Computed values

HSE run on Ti₃Cu₂In₃ in P6̄2m, +1.6% (0001) biaxial strain (remark: doubtful) finished: cell volume per atom = 17.6 Å³/atom
HSE run on BaCuO2 in Cmmm, +0.8% uniaxial strain along [010] finished: cell volume per atom = 15.3 Å³/atom
rev-vdW-DF2 run on SnPt3S8 in C2/m finished: cell volume per atom = 19.5 Å³/atom
PET-OMAD-S (machine-learned potential) run on AlAsS₂ in P2/c finished: cell volume per atom = 19.1 Å³/atom
rVV10 run on C₃H₉ClSi in P2₁/m, at a pressure of 1 GPa finished: cell volume per atom = 9.8 Å³/atom; vs measured: C3H9ClSi (P21/m) at ambient pressure: volume = 11.72 Å³/atom (157 K, diffraction)
MACE-MPA-0 (machine-learned potential) run on Ta₃WC₃ in R3m finished: cell volume per atom = 12.0 Å³/atom
GGA-PBEsol run on CrFeIr2 in P2/m finished: cell volume per atom = 12.4 Å³/atom
GGA-PBEsol run on Ba2SrY3Ag3Sn3 in Imm2 finished: cell volume per atom = 28.2 Å³/atom
MACE-MPA-0 (machine-learned potential) run on RbGeO in I4/mmm (remark: doubtful: it relaxed to a cell whose proportions differ from the given one's by over 8%) finished: cell volume per atom = 29.7 Å³/atom
GGA-PBEsol run on Rb₂KNb₃O₉ in P3m1, at a pressure of 12 GPa finished: cell volume per atom = 12.3 Å³/atom
PET-OMAD-S+D3(BJ) (machine-learned potential) run on As₃N₅ in C2/c finished: cell volume per atom = 15.3 Å³/atom
PET-OMat-S (machine-learned potential) run on Ga₄Al₃N₃As₄ in Imm2 finished: cell volume per atom = 17.5 Å³/atom
SG4 run on Ca2Au5Al2 in P4/mmm finished: cell volume per atom = 19.8 Å³/atom
GGA-PBEsol run on Nb₁₀Mo in C2/m finished: cell volume per atom = 17.3 Å³/atom
GGA-PBEsol run on Hf₂FeIn in P4/mmm finished: cell volume per atom = 18.0 Å³/atom
GGA-PBEsol run on Cu₂NiSn in R3m, at a pressure of 2.5 GPa finished: cell volume per atom = 13.1 Å³/atom; vs measured: Cu2NiSn (Fm-3m) at ambient pressure: volume = 13.26 Å³/atom (diffraction)
GGA-PBEsol run on Nb2VN3 in R32, +1.6% uniaxial strain along [1-100] finished: cell volume per atom = 10.0 Å³/atom
PET-MAD-S 1.6 (machine-learned potential) run on Ti₂NbAl₉ in C2/m, +3% (001) biaxial strain finished: cell volume per atom = 16.3 Å³/atom
r²SCAN run on Hf₂ScN in R3m finished: cell volume per atom = 17.6 Å³/atom
PET-MAD-S 1.6 (machine-learned potential) run on n = 3 Ruddlesden–Popper Sr₄Ti₃O₁₀ finished: cell volume per atom = 12.6 Å³/atom
HSE run on RbTlAu₂I₄ in I222 finished: cell volume per atom = 43.6 Å³/atom
r²SCAN run on TaWMo₂C₄ in P3m1, at a pressure of 3 GPa finished: cell volume per atom = 10.6 Å³/atom
GGA-PBEsol run on MgSnP₂O₈ in C2/m, -0.5% (010) biaxial strain finished: cell volume per atom = 11.4 Å³/atom
optB88-vdW run on Mn₅Ge in R32 (remark: not the ground state; doubtful) finished: cell volume per atom = 11.4 Å³/atom
GGA-PBEsol run on CaZnSe₂ in I4̄2d finished: cell volume per atom = 24.6 Å³/atom
r²SCAN run on NaAgGaAlO₄ in I4̄, I4̄ ordered phase, 33% dissimilar pairs finished: cell volume per atom = 12.8 Å³/atom
GGA-PBEsol run on HfAl₁₂ in Fm3̄m finished: cell volume per atom = 24.3 Å³/atom
GGA-PBEsol run on MoCo₇ in P6̄m2 finished: cell volume per atom = 10.7 Å³/atom
PET-MAD-S 1.6 (machine-learned potential) run on MgZnLa₂In₂ in Immm finished: cell volume per atom = 27.0 Å³/atom
SevenNet-0 (machine-learned potential) run on NbMoAl6 in P4/mmm finished: cell volume per atom = 15.6 Å³/atom
MS1 run on ZrTi₂Mo in P4/mmm finished: cell volume per atom = 18.1 Å³/atom
PET-MAD-S 1.6+D3(BJ) (machine-learned potential) run on Ga₇AlSe₅S₃ in P3m1 finished: cell volume per atom = 23.3 Å³/atom